Computed values

crystal & space group & system & lab value & theory & remark & result \\
\hline
SnOF$_{2}$ & Pnma, No. 62 & - & SnOF2 (cubic): density = 4.77 g/cm³ & r²SCAN+rVV10 & - & ρ 5.40 g/cc; energy above the convex hull of competing phases 70 meV atom⁻¹; atomization energy per atom 4.36 eV atom⁻¹ \\
tetragonal calcium tungstate & - & - & - & r2SCAN & - & Wulff-averaged surface energy 0.67 J/m2; area fraction of the dominant facet family in the Wulff shape 37 %; flatness of the equilibrium crystal habit 1.17; elongation of the equilibrium morphology 1; sphericity of the equilibrium crystal shape 0.94; ΔE$_{f}$ (5 nm particle) -2.806 eV atom⁻¹ \\
BiIn$_{2}$O$_{5}$ & C2/c, No. 15 & - & - & r2SCAN & - & elongation of the equilibrium morphology 1.13; flatness of the equilibrium crystal habit 1.03; area fraction of the dominant facet family in the Wulff shape 34 %; Wulff-averaged surface energy 0.73 J/m2; ΔE$_{f}$ (5 nm particle) -1.381 eV atom⁻¹; sphericity of the equilibrium crystal shape 0.92 \\
CsScTe$_{4}$ & C2/m, No. 12 & - & - & r²SCAN+rVV10 & - & Wulff-averaged surface energy 0.26 J/m2; area fraction of the dominant facet family in the Wulff shape 30 %; flatness of the equilibrium crystal habit 1.67; elongation of the equilibrium morphology 1.17; sphericity of the equilibrium crystal shape 0.87; ΔE$_{f}$ (5 nm particle) -0.856 eV atom⁻¹ \\
half-Heusler NbRuSb & F$\bar{4}$3m, No. 216 & - & - & r2SCAN & - & incompressibility 182 GPa \\
Tl$_{3}$CdICl$_{4}$ & C2/m, No. 12 & S$_{Cl}$ center & - & r²SCAN+rVV10, against HSE06's band edges & - & dopant acceptor ionization energy E$_{A}$ − E$_{V}$ 0.59 eV; deepest defect level measured from the nearest band edge 0.59 eV \\
Al$_{2}$Cr$_{3}$O$_{12}$ (aluminum chromate) & Pbcn, No. 60 & Cu$_{i}$ center & - & r2SCAN & - & binding energy for single-Cu insertion -0.41 eV; lattice volume expansion due to a single copper interstitial 8.5 Å³; change in total magnetization of the cell upon insertion of one Cu atom 1 μB \\
CuAl$_{2}$PN$_{4}$ & Pmn2$_{1}$, No. 31 & - & - & r2SCAN & - & ρ 4.24 g/cc; energy above the convex hull of competing phases -46 meV atom⁻¹; atomization energy per atom 5.20 eV atom⁻¹ \\
Zn$_{4}$B$_{6}$O$_{13}$ & I$\bar{4}$3m, No. 217 & - & - & r2SCAN & - & electron effective mass 0.66 m0 \\
RbY$_{3}$Hf$_{2}$O$_{9}$ & P2$_{1}$/m, No. 11 & - & - & r²SCAN+rVV10 & - & shear modulus G 71 GPa; Young's modulus (Y) 180 GPa \\
SnO$_{2}$ (tin dioxide) & Pbca, No. 61 & - & SnO2 (phase not stated): band gap = 3.5 eV (before swift heavy ion irradiation) & HSE06 & - & calculated E$_{g}$ 3.2 eV \\
Zr$_{3}$Ta$_{2}$Ga$_{3}$C & P6$_{3}$/mcm, No. 193 & - & - & r2SCAN & - & ρ$_{ph}$(300 K) along the best-conducting direction (r2SCAN) 48.37 μΩ cm; resistivity ratio of the least conductive to the most conductive direction at the r2SCAN level 2.29; phonon-limited resistivity at 77 K from the Ziman formula (r2SCAN) 12.67 μΩ cm; temperature coefficient of the phonon-limited resistivity at 300 K in r2SCAN 0.370 % per K; Drude mean free time of electrons at 300 K from the r2SCAN functional 7.5 fs; plasma energy ħω_p (r2SCAN) 2.91 eV \\
W$_{2}$Se$_{3}$S & Cm, No. 8 & - & - & r2SCAN & - & heat of formation -0.7 eV atom⁻¹ \\
KH$_{4}$B$_{5}$C$_{2}$O$_{8}$ & Pma2, No. 28 & - & - & r2SCAN & - & heat of formation -1.8 eV atom⁻¹ \\
Ta$_{3}$SiTe$_{6}$ & Pnma, No. 62 & - & - & r²SCAN+rVV10 & - & magnetic moment 0.0 μB per atom \\
Pd$_{3}$Be$_{16}$Zn$_{5}$ & P$\bar{4}$3m, No. 215 & - & - & revTPSS & - & heat of formation -0.2 eV atom⁻¹ \\
Mo$_{3}$ReC$_{2}$ & P$\bar{6}$m2, No. 187 & - & - & r2SCAN & - & heat of formation 0.0 eV atom⁻¹ \\
Mg$_{2}$Ni$_{3}$Al$_{2}$ & I4/mmm, No. 139 & - & - & RPA on RPBE's orbitals, for r²SCAN's lowest face & - & RPA surface energy 0.90 J/m2 \\
LiAl2TaW2N6 & Cmcm & - & - & r2SCAN & - & incompressibility 301 GPa \\
Ga$_{2}$S$_{3}$ (gallium(III) sulfide) & P6$_{3}$cm, No. 185 & P$_{S}$ center & - & the study of a defect (r²SCAN, against HSE06's band edges) & - & defect formation energy E$_{f}$ (E$_{F}$ at midgap, most favorable chemical potentials) 0.87 eV \\
wurtzite aluminum antimonide & P6$_{3}$mc, No. 186 & - & - & the study of doping limits (r²SCAN+rVV10, against HSE06's band edges) & - & p-type doping limit above the VBM -0.72 eV; E$_{CBM}$ − E$_{pin}$ for n-type doping -0.02 eV \\
Hg3Au2Ir3Te6 & Cmcm & - & - & r2SCAN & - & ρ 11.09 g/cc; energy above the convex hull of competing phases 47 meV atom⁻¹; atomization energy per atom 3.27 eV atom⁻¹; density of states at the Fermi level 0.32 per eV per atom \\
PbO2 & P2/m & - & PbO2 (P42/mnm): volume = 13.88 Å³/atom (diffraction) & a learned potential, at 300 K with vibrations, on a structure that the potential relaxed and DFT didn't & - & V(300 K) from an ML potential including phonons 15.34 Å^3/atom \\
Er3Zn4Si4 & Immm & - & - & r2SCAN & 4f moments left out & magnetic moment 0.0 μB per atom \\
Nd$_{2}$MgGeO$_{6}$ & P2$_{1}$/c, No. 14 & - & - & HSE06, of the electrons alone, at long wavelengths & - & birefringence magnitude 0.036; index of refraction 1.998 \\
SrMg$_{2}$Te$_{3}$ & Pnma, No. 62 & - & - & r²SCAN+rVV10 & - & calculated E$_{g}$ 2.1 eV \\
Ca$_{2}$P$_{2}$O$_{7}$ (calcium pyrophosphate) & C2/c, No. 15 & (11$\bar{1}$)-oriented surface & - & band alignment in G0W0 (on r²SCAN's bands) & - & IP (G0W0, most stable surface) 8.67 eV; depth of the G0W0 conduction band minimum below the vacuum level at the most stable surface -0.09 eV \\
Cd$_{4}$Ta$_{2}$O$_{9}$ & Cc, No. 9 & - & - & HSE06 & - & calculated E$_{g}$ 3.9 eV \\
CuBi2Sb2 & R-3m & (0001) surface & - & r²SCAN+D4 & - & specific surface energy 0.3 J/m2 \\
Rb2Sc5MgIr8Ge2 & I4/mmm & - & - & r²SCAN+rVV10 & - & Wulff-averaged surface energy 0.41 J/m2; area fraction of the dominant facet family in the Wulff shape 84 %; flatness of the equilibrium crystal habit 9.6; elongation of the equilibrium morphology 1; sphericity of the equilibrium crystal shape 0.45 \\
Ga4O5F2 & C2/m & - & - & rev-vdW-DF2 & - & volume per atom 11 Å^3/atom \\
CaYCrNbO$_{6}$ & Pc, No. 7 & - & - & HSE06 & - & calculated E$_{g}$ (direct) 1.53 eV; calculated SOC-corrected band gap 1.32 eV \\